{"compound": "Mg4IrPtAl2", "space_group": "P-6m2, No. 187", "system": "-2% biaxial strain parallel to (0001)", "method": "HSE", "calculated band gap [eV]": 0.00}
{"compound": "MnSiN2 (manganese silicon nitride)", "space_group": "P63/mmc, No. 194", "lab value": "MnSiN2 (Pna21): band gap 3.5 eV (powder, diffuse reflectance)", "method": "LDA", "remark": "not the ground state", "calculated band gap [eV]": 0.00}
{"compound": "In3Al2P2Sb3", "space_group": "R3m", "system": "-1.2% uniaxial strain along [1-100]", "method": "SOGGA", "calculated band gap [eV]": 0.00}
{"compound": "HAlTeO5", "space_group": "C2/c, No. 15", "method": "r²SCAN", "calculated band gap [eV]": 2.20}